Simulation summary

Calculations on B2 Ce1 Ru1 (Pnma) with r2SCAN yield a volume per atom of 12.8 Å³ per atom.
With r2SCAN, we obtain for Ag2VO4 (P-1) a ΔH<sub>f</sub> of -1.32 eV per atom.
With r²SCAN+rVV10, we obtain for Co1 Fe1 H2 O4 (P2<sub>1</sub>/c) a calculated bandgap of 0.70 eV.
With r²SCAN+D4, we obtain for (S4N4)(SF2)4 (I-4) a total magnetic moment per atom of 0.00 μ_B/atom.
With r2SCAN, we obtain for SmRuAsO (P4/nmm) (remark: 4f levels left out) a calculated bandgap of 0.00 eV.
Experiment gives LiAlSe2 (Pna21) a band gap of 3.6 eV (powder, optical band gap). With r²SCANh, we obtain for lithium aluminum selenide (I-42d) a calculated minimum direct energy gap of 4.10 eV, a crystallographic density D<sub>x</sub> of 3.43 g/cc and an energy relative to competing phases of -104 meV atom⁻¹.
When Al1 Sb3 Sr3 (Cmce) is measured, the band gap is 0.7 eV. With HSE06, we obtain for Al1 Sb3 Sr3 (Pnma) a calculated minimum direct energy gap of 0.77 eV and a bandgap calculated with spin–orbit coupling (SOC) of 0.59 eV.
With r2SCAN, we obtain for Li2 Mg5 Ni3 O10 (C2/m) (remark: the magnetic order is undecided) a total magnetic moment per atom of 0.20 μ_B/atom.
With PBE, we obtain for B2 Cr3 Fe1 (Fdd2) a crystallographic density D<sub>x</sub> of 7.06 g/cc, an energy relative to competing phases of 6 meV atom⁻¹, an energy of cohesion of 5.33 eV per atom and a DOS at E<sub>F</sub> of 0.84 per eV per atom.
With r²SCAN+U, we obtain for Cr1 Cs1 O2 (Fdd2) a total magnetic moment per atom of 0.75 μ_B/atom.
Calculations on Ir1 Si1 W1 (Pnma) with r2SCAN yield a K<sub>0</sub> of 290 GPa.
Calculations on Ta2TeSe2S (P3m1) with rev-vdW-DF2 yield a crystallographic density D<sub>x</sub> of 8.30 g/cc and a DOS at E<sub>F</sub> of 1.059 per eV per atom.